Calculated properties

| Crystal | Space group | System | Functional | Remark | Theoretical minimum vertical band gap [eV] | lab value |
|---|---|---|---|---|---|---|
| low quartz (silicon dioxide) | - | (0001) slab, 7.4 Å thick layer | HSE06@PBE | - | 5.359 | bulk SiO2 (P42/mnm): optical gap = 8.75 eV (single crystal, 290 K, optical absorption threshold) |
| HfZrS4 | P21/c | (010) surface, 6.3 Å film | HSE06@PBE | - | 3.278 | - |
| Bi3SbS3Te3 | Cm | - | HSE06@PBE | - | 1.086 | - |
| PtSSe | P21/m | sheet, 1 layer | PBEsol | - | 1.687 | - |
| In₃SSe₂ | No. 8 | - | PBE+D3(BJ) | - | 0.491 | - |
| rocksalt tin monotelluride | - | (001) slab, 18.9 Å thick layer | HSE03 | doubtful: the step to a band edge, which was taken from another method's bands, may not hold here | 0.393 | bulk SnTe (NaCl type, Fm-3m): band gap = 0.3 eV |
| α-magnesium bismuthide | No. 164 | (112̄0) slab, 4.7 Å thick layer | HSE06 | - | 1.496 | - |
| LiAlF4 | - | (110) film, about 9 Å thick, with H for the outermost F | HSE06@PBE | - | 7.396 | - |
| AgNO2 | Imm2 | sheet, 5 layers | HSE06@PBE | - | 3.020 | - |
| zinc-blende InP | F-43m | (110) surface, 4.2 Å film | LDA | - | 2.019 | bulk InP (sphalerite, F-43m): band gap = 1.35 eV (at Γ) |
| GeO₄Sn | No. 65 | (010) slab, 6.6 Å thick layer | LDA | - | 1.332 | - |
| CdSe₂Zn | No. 8 | (010) slab, 8.3 Å thick layer | LDA | - | 1.852 | bulk CdSe2Zn (alloy, F-43m): band gap = 2.1 eV (experimental value quoted from Adachi's 2009 compilation) |